| Formula | Symmetry | Case | expt. | Method | Computed lowest direct bandgap [eV] |
|---|---|---|---|---|---|
| MoSeTe | R3m | - | - | GW (G₀W₀@PBEsol) | 1.703 |
| Sc2GaN3 (scandium gallium nitride) | Immm | +1.2% uniaxial strain along [100] | - | revPBE | 1.803 |
| GaN | P63/mmc | - | GaN (P63mc): band gap = 3.39 eV (bulk) | rev-vdW-DF2 | 1.631 |
| Sc3AlN4 | Cmmm | +2% uniaxial strain along [001], other dimensions held | - | HSE06 | 1.231 |
| NaBiF2Br2 | P4mm | - | - | GW (G₀W₀@PBE) | 3.020 |
| Mg5ZnO6 (magnesium zinc oxide) | C2/m | - | - | AM05 | 3.623 |
| Sn2Ge2SSe3 | Pm | +2.4% biaxial strain in the (001) plane, other dimensions held | - | PBE0 | 2.003 |
| MgCd2Se3 (magnesium cadmium selenide) | P2_1 | +1% uniaxial strain along [010] | - | HSE03 | 1.975 |
| ceria (CeO2) | Fm-3m | +4.5% uniaxial strain along [111], other dimensions held | unstrained CeO2 (fluorite, Fm-3m): smallest direct gap = 3.37 eV (powder, diffuse reflectance) | HSE06 | 3.410 |
| Ge8SSe7 | Cm | -1.5% uniaxial strain along [010] | - | GLLB-SC | 1.481 |
| SnHfS3 (tin hafnium sulfide) | Pnma | -2% uniaxial strain along [010] | - | HSEsol | 1.419 |
| MoSSe | - | atomically thin sheet, +1% biaxial strain in its plane | - | PBE0@PBE | 2.733 |
| Ga6PAs5 | Cm | - | - | HSE06@PBE | 1.130 |
| GeSi5N8 | F-43m | - | - | r2SCAN | 4.147 |
| LiAsF6 | R-3 | -0.8% biaxial strain in the (0001) plane | - | PBE0@PBE | 9.062 |
| LiSbSe2 | Cm | - | - | B3LYP | 0.745 |